Calculated properties

As measured, La3Se4 (I-43d) has a formation enthalpy of -1340 kJ/mol (298 K). Within LDA, rhombohedral La3Se4 (No. 166) (remark: doubtful: it includes the strain energy of another functional's geometry) is found to have a ΔHf of -1.9 eV atom⁻¹.

VCoCd2 (P4/mmm) was studied in r²SCAN, where its density of states within about 0.4 eV of the Fermi energy equals 0.690 states/eV per atom, its spin polarization near EF equals -40.24 % and its highest spin magnetic moment among all atomic sites equals 2.534 Bohr magnetons.